Calculated properties

KI4 (space group No. 1) by r2SCAN+rVV10 → heat of formation -0.63 eV/atom
InTaNi2 (space group No. 225) by DFT (r2SCAN) → heat of formation -0.20 eV/atom
PuCs4F7 (space group No. 12) by r2SCAN+U → heat of formation -3.27 eV/atom
Ba4As2S (space group No. 227) by r2SCAN+rVV10 → heat of formation -1.53 eV/atom
UHf3N4 (space group R-3m) by DFT (r2SCAN) → heat of formation -1.84 eV/atom
GaCu4La (space group No. 216) by DFT (r2SCAN) → heat of formation -0.20 eV/atom
C12H14F3NO4SSn (space group No. 2) by r2SCAN+rVV10 → heat of formation -0.47 eV/atom
Ce3NaRb4O8 (space group No. 166) by r2SCAN+U → heat of formation -2.70 eV/atom
BaCuTe2O6 (space group No. 15) by DFT (r2SCAN) → heat of formation -1.52 eV/atom
FeTi6S2 (space group No. 189) by DFT (r2SCAN) → heat of formation -0.78 eV/atom
AlCoTi (space group No. 189) by DFT (r2SCAN) → heat of formation -0.46 eV/atom
Al7Mg12Ca2 (space group No. 147) by DFT (r2SCAN) → heat of formation -0.04 eV/atom
ZnV3O(PO4)3 (space group P21/m) by r2SCAN+U → heat of formation -2.43 eV/atom
BaLa2Ag (space group P4mm) by DFT (r2SCAN) → heat of formation -0.08 eV/atom
PaInLiCl6 (space group No. 163) by r2SCAN+rVV10 → heat of formation -1.95 eV/atom
MnPdSb4 (space group P2/m) by DFT (r2SCAN) → heat of formation -0.22 eV/atom
AuCoSb2 (space group No. 164) by DFT (r2SCAN) → heat of formation -0.01 eV/atom
Zn2Au4Ba (space group No. 139) by DFT (r2SCAN) → heat of formation -0.42 eV/atom
Ag2CeBaBr8 (space group No. 2) by r2SCAN+rVV10 → heat of formation -1.46 eV/atom
Al7Cu16Sc6 (space group No. 225) by DFT (r2SCAN) → heat of formation -0.40 eV/atom
TlCs2Ge2I7 (space group No. 12) by r2SCAN+rVV10 → heat of formation -0.85 eV/atom
CaMgPd6 (space group P4/mmm) by DFT (r2SCAN) → heat of formation -0.49 eV/atom
C9H6O (space group No. 19) by r2SCAN+rVV10 → heat of formation 0.06 eV/atom
CaNi5Ga2 (space group Immm) by DFT (r2SCAN) → heat of formation -0.23 eV/atom
InPt2Sc (space group No. 194) by DFT (r2SCAN) → heat of formation -0.94 eV/atom
NiZn2In (space group Cmcm) by DFT (r2SCAN) → heat of formation -0.10 eV/atom
DyTb2Li3S6 (space group No. 12) by DFT (r2SCAN) → heat of formation -2.12 eV/atom
silver sulphate (space group No. 227) by DFT (r2SCAN) → heat of formation -0.94 eV/atom; vs measured: Ag2SO4 (orthorhombic, Fddd): formation enthalpy = -717.1 kJ/mol (298 K)
Ti5NbPt6 (space group Cmmm) by DFT (r2SCAN) → heat of formation -0.93 eV/atom
Ga2BeS4 (space group No. 121) by DFT (r2SCAN) → heat of formation -0.95 eV/atom
CaAg (space group Cmcm) by DFT (r2SCAN) → heat of formation -0.31 eV/atom; vs measured: formation enthalpy = -56 kJ/mol (alpha-TlI type, solution calorimetry)
Pt2USi2 (space group No. 129) by DFT (r2SCAN) → heat of formation -0.97 eV/atom